First-principles data

MACE-MPA-0 (machine-learned potential) gives GeTeSe4 (Cmmm, No. 65) a volume of 27.9 Å³ per atom.
r2SCAN+SOC predicts that Ca3SiSe (P3m1, No. 156) has a formation energy of -0.96 eV per atom.
PW91 predicts that ordered TiSi0.75Ge0.25 (P2/m, No. 10) has a density of states within about 0.2 eV of the Fermi level of 0.531 states/eV per atom.
In the lab, BaZrO3 (Pm-3m) shows a highest zone-centre phonon of 516 cm⁻¹ (cubic perovskite, single crystal, infrared reflectivity with Kramers-Kronig analysis). DFT-r2SCAN gives cubic BaZrO3 (Pm-3m) (started as P4mm) (remark: without LO-TO splitting) a highest zone-center phonon frequency of 494 cm⁻¹.